Crystal  Space group  Case  Method  Remark  Result  observed
α-LaS$_{2}$  P2$_{1}$/c  substitutional phosphorus on the sulfur site (next to 5 La), substitution level 1/16  PBEsol  -  calculated maximum bandgap in the neighbourhood of the Fermi energy 0.239 eV; calculated E$_{gap}$ (HOMO-LUMO) 0.000 eV  -
Al$_{2}$SbAs  P$\bar{4}$m2  neutral antimony vacancy defect, 32-atom simulation cell  r2SCAN+D3(BJ)-ATM  -  calculated maximum bandgap in the neighbourhood of the Fermi energy 0.722 eV; calculated E$_{gap}$ (HOMO-LUMO) 0.000 eV  -
GaP  -  substitutional germanium on the phosphorus site, x_Ge = 12.5%  r²SCAN  -  calculated maximum bandgap in the neighbourhood of the Fermi energy 1.272 eV; calculated E$_{gap}$ (HOMO-LUMO) 0.000 eV  undoped GaP (zincblende, F-43m): band gap 2.27 eV (300 K)
SnSSe  R3m  -  PBEsol  -  calculated maximum bandgap in the neighbourhood of the Fermi energy 0.445 eV; calculated E$_{gap}$ (HOMO-LUMO) 0.445 eV  SnSSe (alloy, P-3m1): band gap 1.59 eV (nanostructure, diffuse reflectance)
LiGaSiO$_{4}$  C2/m  neutral interstitial hydrogen, 28-atom simulation cell  LDA  doubtful  calculated maximum bandgap in the neighbourhood of the Fermi energy 3.379 eV  -
Hf$_{2}$ZrTiO$_{8}$  Pm  substitutional indium on the hafnium site (site 1 of 2), substitution level 1/4  PBEsol  -  calculated maximum bandgap in the neighbourhood of the Fermi energy 2.915 eV; calculated E$_{gap}$ (HOMO-LUMO) 0.043 eV  -
ScIn$_{2}$Al$_{3}$N$_{6}$  P31m  neutral aluminum vacancy defect, 36-atom simulation cell  PBEsol  -  calculated maximum bandgap in the neighbourhood of the Fermi energy 1.300 eV; calculated E$_{gap}$ (HOMO-LUMO) 0.142 eV  -
Sc2InN3  I4/mmm  neutral In-on-Sc antisite, 30-atom cell  HSE06  -  calculated maximum bandgap in the neighbourhood of the Fermi energy 1.930 eV; calculated E$_{gap}$ (HOMO-LUMO) 1.930 eV  -
Ga$_{2}$Al$_{3}$P$_{2}$As$_{3}$  Cm  -  PBEsol  -  calculated maximum bandgap in the neighbourhood of the Fermi energy 1.381 eV; calculated E$_{gap}$ (HOMO-LUMO) 1.381 eV  -
Ga$_{3}$AlO$_{6}$  R3  -  AM05  -  calculated maximum bandgap in the neighbourhood of the Fermi energy 3.302 eV; calculated E$_{gap}$ (HOMO-LUMO) 3.302 eV  Al0.5Ga1.5O3 (alloy, monoclinic beta, C2/m): band gap 5.15 eV (film, XPS energy loss onset)
SeS$_{2}$  C2  neutral interstitial lithium, 24-atom simulation cell  PBE+D3  doubtful: the k-points may have missed a band edge, or a crossing of bands  calculated maximum bandgap in the neighbourhood of the Fermi energy 0.371 eV  -
cubic BaF2  Fm-3m  neutral F vacancy, 24-atom cell  HSE06@PBE  -  calculated maximum bandgap in the neighbourhood of the Fermi energy 6.660 eV; calculated E$_{gap}$ (HOMO-LUMO) 0.974 eV; maximum local spin moment 0.024 μB  undoped BaF2 (Fm-3m): band gap 10.6 eV (probably a direct gap, at 298 K, by two-photon absorption)
AlIn3SbAs3  R3m  neutral As-on-In antisite, 32-atom cell  HSE06@PBE  -  calculated maximum bandgap in the neighbourhood of the Fermi energy 0.851 eV; calculated E$_{gap}$ (HOMO-LUMO) 0.851 eV  -
demicheleite-(I) (BiSI)  -  substitutional selenium on the iodine site, substitution level 1/8  HSE06@PBE  -  calculated maximum bandgap in the neighbourhood of the Fermi energy 1.326 eV; calculated E$_{gap}$ (HOMO-LUMO) 0.905 eV; net spin magnetisation per cell 1 μB; maximum local spin moment 0.308 μB  undoped BiSI (Pnma): band gap 1.63 eV (band-edge photoluminescence peak at room temperature)
alpha-cristobalite SiO$_{2}$  P4$_{1}$2$_{1}$2  -  HSE06@PBE  -  calculated maximum bandgap in the neighbourhood of the Fermi energy 7.330 eV; calculated E$_{gap}$ (HOMO-LUMO) 7.330 eV  SiO2 (α-quartz, P3121): band gap 8.9 eV
vacancy-ordered double perovskite Rb2PtCl6  Fm-3m  neutral Pt vacancy, 36-atom cell  HSE06@PBE  -  calculated maximum bandgap in the neighbourhood of the Fermi energy 2.194 eV; calculated E$_{gap}$ (HOMO-LUMO) 2.194 eV  -
zinc-blende GaN  F-43m  P substituting for N, 1 in 16  HSE06@PBE  -  calculated maximum bandgap in the neighbourhood of the Fermi energy 2.251 eV; calculated E$_{gap}$ (HOMO-LUMO) 2.251 eV  undoped GaN (zincblende, F-43m): band gap 3.3 eV (0 K, direct)
ReO3-type WO$_{3}$  -  neutral oxygen vacancy defect, 32-atom simulation cell  HSE06  -  calculated maximum bandgap in the neighbourhood of the Fermi energy 1.580 eV; calculated E$_{gap}$ (HOMO-LUMO) 0.000 eV; net spin magnetisation per cell 0.001 μB; maximum local spin moment 0.005 μB  undoped WO3 (phase not stated): band gap 2.8 eV (indirect, approximate)
InGaAlP$_{3}$  P3m1  substitutional cadmium on the indium site, substitution level 1/4  HSE03  -  calculated maximum bandgap in the neighbourhood of the Fermi energy 1.498 eV; calculated E$_{gap}$ (HOMO-LUMO) 0.000 eV  -
Al$_{2}$CO  P$\bar{6}$m2  substitutional phosphorus on the carbon site, substitution level 1/8  PBE0  doubtful  calculated maximum bandgap in the neighbourhood of the Fermi energy 1.354 eV  -
MgMn$_{2}$O$_{4}$  Fddd  substitutional cobalt on the manganese site, substitution level 1/8  PBEsol  -  calculated maximum bandgap in the neighbourhood of the Fermi energy 0.226 eV; calculated E$_{gap}$ (HOMO-LUMO) 0.000 eV  -
YAl$_{2}$N$_{3}$  P$\bar{3}$m1  -  SCAN  -  calculated maximum bandgap in the neighbourhood of the Fermi energy 1.032 eV; calculated E$_{gap}$ (HOMO-LUMO) 1.032 eV  -
HfZr$_{4}$O$_{10}$  I4/m  substitutional vanadium on the hafnium site, substitution level 1/4  r²SCAN  doubtful  calculated maximum bandgap in the neighbourhood of the Fermi energy 0.846 eV  -
BaSrHfTiO$_{6}$  F$\bar{4}$3m  -  PBE  -  calculated maximum bandgap in the neighbourhood of the Fermi energy 2.482 eV; calculated E$_{gap}$ (HOMO-LUMO) 2.482 eV  -
Bi$_{2}$Sb$_{2}$STe$_{5}$  Cm  substitutional tin on the antimony site (site 1 of 2), substitution level 1/6  PBE0  -  calculated maximum bandgap in the neighbourhood of the Fermi energy 0.336 eV; calculated E$_{gap}$ (HOMO-LUMO) 0.000 eV  -
MgAl2HfO6  Imm2  Bi substituting for Mg, 1 in 4  HSE06@PBE  -  calculated maximum bandgap in the neighbourhood of the Fermi energy 3.463 eV; calculated E$_{gap}$ (HOMO-LUMO) 1.102 eV; net spin magnetisation per cell 1 μB; maximum local spin moment 0.216 μB  -
InAlP$_{2}$  P$\bar{4}$m2  substitutional gallium on the aluminum site, substitution level 1/8  PBE0@PBE  -  calculated maximum bandgap in the neighbourhood of the Fermi energy 2.855 eV; calculated E$_{gap}$ (HOMO-LUMO) 2.855 eV  In0.5Al0.5P (zincblende random alloy, F-43m): smallest direct gap 2.6 eV (film, low-temperature optical absorption)
Cd$_{3}$ZnS$_{2}$Se$_{2}$  P1  neutral cadmium vacancy defect (next to 2 S and 2 Se), 32-atom simulation cell  PBE+D3(BJ)  doubtful: the moment doesn't fit the electron count, so bands are partly filled on this k-mesh  calculated maximum bandgap in the neighbourhood of the Fermi energy 0.905 eV; calculated E$_{gap}$ (HOMO-LUMO) 0.000 eV  -
rhombohedral Al4C3  R-3m  Mg substituting for Al (site 1 of 2), 1 in 16  PBEsol  -  calculated maximum bandgap in the neighbourhood of the Fermi energy 1.118 eV; calculated E$_{gap}$ (HOMO-LUMO) 0.000 eV  undoped Al4C3 (R-3m): band gap 2.3 eV (single crystal, optical absorption)
Ta$_{3}$VO$_{10}$  Pm  -  HSE06  -  calculated maximum bandgap in the neighbourhood of the Fermi energy 2.857 eV; calculated E$_{gap}$ (HOMO-LUMO) 2.857 eV  -
In$_{4}$TeSe$_{2}$S  R3m  neutral selenium antisite on the tellurium site, 32-atom simulation cell  RPBE+D3  -  calculated maximum bandgap in the neighbourhood of the Fermi energy 0.365 eV; calculated E$_{gap}$ (HOMO-LUMO) 0.365 eV  -
GeSi2O6  C2  -  HSE06@PBE  -  calculated maximum bandgap in the neighbourhood of the Fermi energy 6.474 eV; calculated E$_{gap}$ (HOMO-LUMO) 6.474 eV  -